First-principles data

monoclinic CdHfO₃(001) surface [C2/m], 21.2 Å slab | r2SCAN (remark: doubtful: it includes the strain energy of another functional's geometry) | surface energy 1.0 J/m²
L10 CoPt | r2SCAN | density of states within about 0.2 eV of the Fermi level 0.775 states/eV per atom | mean Fermi velocity 4.482 10⁵ m/s | spin polarisation near the Fermi level -62.58 % | largest spin moment on one atom 2.202 μB [lab value: ordered moment = 1.7 μB (for Co, on a powder)]
tetragonal Mo₂Co₂Ni [I4/mmm] | r2SCAN | density of states within about 0.2 eV of the Fermi level 0.831 states/eV per atom | spin polarisation near the Fermi level -37.45 % | largest spin moment on one atom 1.518 μB
monoclinic ordered Ga₀.₄Al₀.₆Sb [C2] | PET-OMAD-S (machine-learned potential) | volume 29 Å³ per atom
orthorhombic BaPd₂P₂ [Fmmm], As_P (4-fold site), substituted fraction x = 1/12 | PET-OMat-S (machine-learned potential) | substitution energy 0.1 eV
diamond cubic Si(110) surface, 17.4-Å-thick slab passivated with hydrogen | PBEsol (remark: doubtful: it includes the strain energy of another functional's geometry) | surface energy relative to the bulk and H2 molecules 0.189 J/m²
AuGa, (001)-oriented film, thickness ≈ 10 Å | PBE | lattice constant a 3.716 Å | lattice constant b 6.179 Å | mean distance to the nearest neighbour 2.659 Å | height between the outermost atoms 8.648 Å
trigonal ordered Sn₀.₂₅Si₀.₇₅ [P3m1], P_Sn, substituted fraction x = 1/9 | PBE | substitution energy -0.2 eV
trigonal SnSi₂CGe₂ [P3m1] | PBEsol (remark: without LO-TO splitting) | highest zone-center phonon frequency 716 cm⁻¹
trigonal CdNiO₂(11-20) surface [P3m1], 8.1 Å slab | PBE | net magnetic moment 0.5 μB per atom
L12 Pt3Zn [Pm-3m] | LAK | density of states within about 0.4 eV of the Fermi level 0.765 states/eV per atom
TaSi3C4 [Cm], neutral Si vacancy (site 3 of 3), 24-atom cell | MS2 (remark: doubtful: a label or description may not fit the structure that was computed) | density of states within about 0.4 eV of the Fermi level 0.251 states/eV per atom
Hf3TiN4 [P-1], Mo substituting for Hf (site 2 of 2), under +1.5% of biaxial strain in the (010) plane ({110} on the underlying cubic axes), 1 in 12 | revPBE (remark: doubtful: it includes the strain energy of another functional's geometry) | substitution energy 2.9 eV
tetragonal MgCuAs [P4/nmm], Vac_As⁰, 24 atoms per supercell, pure elements as reference | MACE-MPA-0 (machine-learned potential) | formation energy 1.9 eV
rhombohedral PrAlO₃ | MACE-MPA-0 (machine-learned potential) | volume 11 Å³ per atom [lab value: volume = 10.78 Å³/atom (diffraction)]
rocksalt LuS [Fm-3m] | PBE | lattice constant a 5.384 Å | density 8.812 g/cm³ | mean distance to the nearest neighbour 2.692 Å | mean distance from Lu to its 6 nearest neighbours 2.692 Å [lab value: a = 5.35 Å (cubic)]
tetragonal MoGeSi(110) surface [I4mm], 11.5 Å slab | WC | work function 4.3 eV
rhombohedral ZnSiO₃ [R32], Zn_Si⁰, 40 atoms per supercell, pure elements as reference | PBEsol | formation energy 6.2 eV
orthorhombic Nb₂MoSi₆ [C222] | PBEsol | formation energy -0.6 eV per atom
WC-type NbN(11-20) surface, 4.4 Å slab | PBE | density of states within about 0.2 eV of the Fermi level 0.863 states/eV per atom
hexagonal-diamond Ge(0001) surface [P6₃/mmc], 6.6-Å-thick slab passivated with hydrogen | rSCAN | surface energy relative to the bulk and H2 molecules 0.258 J/m²
triclinic GeSi₅ [P-1], C_Ge, substituted fraction x = 1/4 | r2SCAN | theoretical gap between filled and empty levels 0.147 eV
rhombohedral Hg₂AsI(11-20) surface [R3m], 4.4 Å slab | PBE | ionization potential 5.6 eV
trigonal Li₂SnF₆ [P-31m] | r²SCAN+D3(BJ) | volume 10 Å³ per atom